* AgHS (space group C2/m), Se on the S site, site fraction 1/16: r²SCAN lattice constant a 7.636 Å, lattice constant b 4.400 Å, lattice constant c 6.130 Å, mean distance from the doped site to its nearest neighbour 1.472 Å, change in volume per atom 0.629 %
* β-GaSe (space group P6_3/mmc), Ag on the Se site, site fraction 1/16: r²SCAN+D3(BJ) lattice constant a 3.751 Å, lattice constant c 15.85 Å, mean distance from the doped site to its 3 nearest neighbours 2.591 Å, change in volume per atom -1.799 %
* L12 VPt3: r²SCAN lattice constant a 3.901 Å; vs experimental value: a = 3.879 Å (diffraction)
* Sr5Pt2Sn (space group I4/mcm), Ca on the Sr site (3-fold site), doped with 5% calcium: r²SCAN lattice constant a 8.232 Å, lattice constant c 15.32 Å, mean distance from the doped site to its 3 nearest neighbours 3.098 Å, change in volume per atom -0.744 %
* MgCN2 (space group R-3m), Rh on the Mg site, site fraction 1/16: PBEsol lattice constant a 3.253 Å, lattice constant c 14.16 Å, mean distance from the doped site to its 6 nearest neighbours 2.175 Å, change in volume per atom -0.408 %
* Sn3Ge11Si2 (space group P3m1), In on the Sn site (site 1 of 3), site fraction 1/9: r²SCAN lattice constant a 4.087 Å, lattice constant c 27.11 Å, change in volume per atom -0.492 %
* MnCo2Ge (space group P4/mmm): PBEsol lattice constant a 3.898 Å, lattice constant c 2.997 Å
* In2S3 (space group R-3c), Y on the In site, doped with 25% yttrium: HSE06 lattice constant a 6.670 Å, lattice constant c 17.88 Å, mean distance from the doped site to its 6 nearest neighbours 2.728 Å, change in volume per atom 3.782 %
* In2GaAl3Sb6 (space group Pmm2), Ge on the Al site (site 1 of 2), site fraction 1/6: r²SCAN lattice constant a 4.462 Å, lattice constant b 13.42 Å, lattice constant c 6.297 Å, mean distance from the doped site to its 4 nearest neighbours 2.748 Å, change in volume per atom 0.915 %
* Fr2MoOCl5 (space group I4mm): r²SCAN lattice constant a 7.353 Å, lattice constant c 10.59 Å
* C40 CrSi2: PBEsol lattice constant a 4.366 Å, lattice constant c 6.315 Å; vs experimental value: a = 4.426, c = 6.375 Å (single crystal, grown from tin flux, composition CrSi1.96)
* PdAu5In2 (space group Pbam), Zn on the In site, doped with 12.5% zinc: r²SCAN lattice constant a 5.859 Å, lattice constant b 11.62 Å, lattice constant c 4.170 Å, mean distance from the doped site to its 12 nearest neighbours 2.882 Å, change in volume per atom -1.240 %
* Zn6SSe5 (space group Pmm2), Te on the Se site (site 2 of 3), site fraction 1/10: r²SCAN lattice constant a 4.000 Å, lattice constant b 12.02 Å, lattice constant c 5.648 Å, mean distance from the doped site to its 4 nearest neighbours 2.593 Å, change in volume per atom 2.024 %
* B2 PdIn, Sb on the In site, site fraction 1/16: r²SCAN lattice constant a 3.278 Å, mean distance from the doped site to its 8 nearest neighbours 2.873 Å, change in volume per atom 0.999 %
* Y3FeAl3Si2 (space group P-62m): r²SCAN lattice constant a 6.867 Å, lattice constant c 4.175 Å
* Co2AlSi2 (space group P-3m1), As on the Co site, doped with 8.33% arsenic: r²SCAN lattice constant a 3.961 Å, lattice constant c 4.587 Å, mean distance from the doped site to its 11 nearest neighbours 2.619 Å, change in volume per atom 3.567 %